DFT results

Mn8CrVAl6 [I4/mmm]; GGA-PBEsol (remark: doubtful); lowest zone-center optical phonon frequency (negative if imaginary): 108.6 cm-1
Li4TiS4 [I-42m]; DFT-LDA; volume: 19.1 Å^3/atom
Ti3Cu4 [I4/mmm]; GGA-PBEsol; volume: 13.4 Å^3/atom [observed: volume 13.86 Å³/atom (diffraction)]
Zr3TaSe8 [R-3m]; DFT-LDA; DOS near EF (about ±0.4 eV): 0.344 states/eV per atom
C8H2Cl4O4 [C2/m], pressure: 1.5 GPa; DFT-LDA; calculated lowest direct bandgap: 3.396 eV
In2AlCu3Pt6 [C2/m]; HSE; calculated band gap Eg: 0.00 eV
PdNiPt8La2 [P6/mmm]; GGA-PBEsol; volume: 17.8 Å^3/atom
SiCl2F3I [Cmce], pressure: 2 GPa; r²SCAN+D3(BJ); mh* (harmonic average over directions): 1.142 m_0
Ti2Ni4InGa [P4/mmm]; AM05; E_f: -0.34 eV/atom
BiF3 [Cmcm]; DD-RSH-CAM; strong-absorption onset (α = 10 μm⁻¹): 8.682 eV; R(589 nm): 6.846 %; optical constant n at 589 nm: 1.709; imaginary refractive index (589 nm): 0.000; optical constant n at 193 nm: 1.915; imaginary refractive index (193 nm): 0.000 [observed: BiF3 (phase not stated): refractive index 1.74 (at 589 nm)]
Pd5Ba6O15 [R32]; SevenNet-0 (machine-learned potential); bulk modulus: 84 GPa
NiCsF3 [Pm-3m]; SevenNet-0 (machine-learned potential); bulk modulus: 76 GPa
VCoSi [F-43m]; GGA-PBEsol; calculated band gap Eg: 0.54 eV
C6H6GaIO2 [P-1]; r²SCAN+D3(BJ); E_f: -0.34 eV/atom
LuYC3N6 [R3]; HSE; volume: 15.8 Å^3/atom
double perovskite YbNaCs2Cl6, (001)-plane biaxial strain: -1.2%; TASK; CBM effective mass: 1.48 m_0
ordered KIn0.5Ga0.5Sb [Cm]; r²SCAN (remark: doubtful: the gap is so narrow that the bands may be inverted); mh* (harmonic average over directions): 0.423 m_0
Ni3Pd3Fe2 [Pmmm], (001)-plane biaxial strain: -1%; GGA-PBEsol; DOS near EF (about ±0.2 eV): 0.808 states/eV per atom; spin polarization around the Fermi energy: -61.53 %; largest single-site spin moment (m_max): 3.059 μB; E_MCA (positive: easy axis, negative: easy plane): 0.029 meV atom⁻¹; magnetocrystalline anisotropy energy density (positive for an easy axis): 0.373 MJ/m³; μ_orb of the most magnetic element: 0.063 μB
ordered Hf0.75Ti0.25P [P-3m1]; WC (remark: doubtful: it includes the strain energy of another functional's geometry); total energy with respect to the P3m1-ordered phase: 2.717 meV atom⁻¹
InGa2AlAs4 [P-42m]; SOGGA11; calculated band gap Eg: 0.68 eV
LaCr2AlO6 [R3]; TASK (remark: not the ground state); largest single-site spin moment (m_max): 3.036 μB
ZrNbSi2As2 [P4mm]; PET-OMAD-S (machine-learned potential); lowest zone-center optical phonon frequency (negative if imaginary): 106.4 cm-1
CuSbS2 [Pnma], pressure: 3 GPa; optPBE-vdW; median optical transition energy: 3.152 eV
Pb3GeSe4 [I4/mmm], on the lattice of Pb3SnSe4; r²SCAN; calculated lowest direct bandgap: 0.509 eV
Ga2Cu4AgLiS8 [Amm2], pressure: 15 GPa; GGA-PBEsol; calculated band gap Eg: 0.00 eV
C5H5ClIAs [P21/m], pressure: 2 GPa; HSE06+D3(BJ); volume: 13.8 Å^3/atom
Na2CsAs [R-3m]; PBEsol+D3; GH: 11.73 GPa; Young's modulus E in the Hill approximation: 27.64 GPa; elastic stiffness c11: 50.01 GPa; elastic stiffness c12: 11.39 GPa; elastic stiffness c13: 4.21 GPa
C11H7N [P21]; HSE06+D3; calculated band gap Eg: 3.51 eV
ZnCuSrGe2 [I-4m2]; HSE12; calculated band gap Eg: 0.00 eV
Ga4SnS7 [Pc], (001)-plane biaxial strain: -1%; HSE; calculated band gap Eg: 3.41 eV [observed: unstrained Ga4SnS7 (Pc): band gap 3.1 eV]
Ga2Co2RhIrHf2 [P-4m2]; r²SCAN (remark: doubtful: two programs disagree under PBEsol); optical constant n at 589 nm: 4.429; imaginary refractive index (193 nm): 2.610
BiMnKCl6 [P312]; GGA-PBEsol; bulk modulus: 16 GPa